Calculated properties

As measured, TiO2 (P42/mnm) has a = 4.58 Å (rutile).
Q: What does r2SCAN meta-GGA give for rutile titanium dioxide (space group P4₂/mnm, tetragonal)?
A: The cell parameter a is 4.597 Å and the length of lattice vector c is 2.954 Å.

Task: estimate the PBE+D3(BJ) result for substitutional antimony on the selenium site (Sb_Se) (site 3 of 4) in monoclinic WMoSe₂Te₂ (space group Pm, monoclinic) (dopant: Sb, 25%).
Answer: cell parameter a 6.153 Å, unit-cell parameter b 3.379 Å, length of lattice vector c 12.94 Å, average nearest-neighbor distance at the 3-coordinate dopant site 2.776 Å and ΔV_atom/V_atom -1.093 %

Q: What does r2SCAN meta-GGA give for a sheet of HfSnS₂Se₂?
A: The cell parameter a is 3.713 Å, the unit-cell parameter b is 6.556 Å and the thickness d from the bottommost to the topmost atom is 3.191 Å.

In the lab, Al (phase not stated) shows a density of 2.7 g/cm³ (293 K, cubic).
Task: estimate the DFT (PBE) result for hcp aluminum (space group P6₃/mmc, hexagonal).
Answer: cell parameter a 2.859 Å, length of lattice vector c 4.710 Å, mass per unit volume 2.688 g/cc, mean nearest-neighbour distance 2.859 Å and minimum distance between any two atoms 2.859 Å

Experiment gives AuAgTe4 (P2/c) b = 4.478 Å (X-ray structure refinement, on the paper's own axes).
Task: estimate the DFT (PBEsol) result for AuAgTe4 (space group P2/c).
Answer: cell parameter a 8.849 Å, unit-cell parameter b 4.366 Å and length of lattice vector c 10.11 Å

Q: What does DFT (PBEsol) give for monoclinic SiSn (space group Cm, monoclinic)?
A: The cell parameter a is 13.98 Å, the unit-cell parameter b is 4.195 Å, the length of lattice vector c is 5.997 Å, the mass per unit volume is 4.585 g/cc, the mean nearest-neighbour distance is 2.484 Å and the β (conventional cell) is 114.9 °.

Task: estimate the DFT (PBEsol) result for Te substituting for Cl in Cs2AgYCl6 (space group I4/mmm) (1 in 18).
Answer: cell parameter a 7.445 Å, length of lattice vector c 10.87 Å, average nearest-neighbor distance at the 2-coordinate dopant site 2.835 Å and ΔV_atom/V_atom 2.143 %

Q: What does r2SCAN+D3(BJ) give for Sc substituting for Ta in 1T-TaS2 (space group P-3m1) (25% Sc)?
A: The cell parameter a is 3.453 Å, the length of lattice vector c is 5.842 Å, the average nearest-neighbor distance at the 6-coordinate dopant site is 2.527 Å and the ΔV_atom/V_atom is 4.046 %.

Task: estimate the DFT (PBE) result for tetragonal Mn₃PtNi₈ intermetallic (space group P4/mmm, tetragonal).
Answer: cell parameter a 3.630 Å and length of lattice vector c 10.77 Å

Q: What does DFT (PBEsol) give for cubic Ba₂LaPO₆ (space group Fm-3m, cubic)?
A: The cell parameter a is 8.191 Å, the mass per unit volume is 6.533 g/cc, the mean nearest-neighbour distance is 2.040 Å and the mean separation ⟨d⟩ between barium and its 12 closest neighbors is 2.912 Å.

Q: What does DFT (PBEsol) give for rhombohedral InScO₃ (indium scandium oxide) (space group R32, rhombohedral)?
A: The cell parameter a is 5.408 Å, the length of lattice vector c is 14.47 Å, the mass per unit volume is 5.649 g/cc, the mean nearest-neighbour distance is 2.096 Å and the mean separation ⟨d⟩ between indium and its 6 closest neighbors is 2.196 Å.

Task: estimate the PBE+D3(BJ) result for monoclinic AlVSe₂S₂ (space group Pm, monoclinic).
Answer: cell parameter a 5.752 Å, unit-cell parameter b 3.293 Å, length of lattice vector c 6.024 Å, mass per unit volume 4.366 g/cc, mean nearest-neighbour distance 2.378 Å and β (conventional cell) 90.53 °

Task: estimate the DFT (PBEsol) result for rhombohedral ScInN₂ (scandium indium nitride) (space group R-3m, rhombohedral).
Answer: cell parameter a 3.237 Å and length of lattice vector c 31.41 Å

Experimentally, GaGeTe (R-3m) has a = 4.05, c = 34.65 Å (rhombohedral) and a density of 5.46 g/cm³ (rhombohedral, calculated from lattice parameters, X-ray).
Q: What does PBE+D3(BJ) give for rhombohedral gallium germanium telluride (space group R-3m, rhombohedral)?
A: The cell parameter a is 4.070 Å, the length of lattice vector c is 34.60 Å, the mass per unit volume is 5.418 g/cc, the mean nearest-neighbour distance is 2.521 Å and the mean layer spacing is 11.53 Å.

Q: What does DFT (PBE) give for P substituting for Si in SiC (space group R-3m) (1 in 14)?
A: The cell parameter a is 3.079 Å, the length of lattice vector c is 16.02 Å, the average nearest-neighbor distance at the 3-coordinate dopant site is 1.857 Å and the ΔV_atom/V_atom is -1.158 %.

As measured, ZrN (Fm-3m) has a = 4.57 Å (face-centred cubic, powder, X-ray diffraction) and a density of 7.32 g/cm³ (cubic, 293 K).
Q: What does r2SCAN meta-GGA give for rock salt zirconium nitride (space group Fm-3m, cubic)?
A: The cell parameter a is 4.588 Å, the mass per unit volume is 7.239 g/cc, the mean nearest-neighbour distance is 2.294 Å and the minimum distance between any two atoms is 2.294 Å.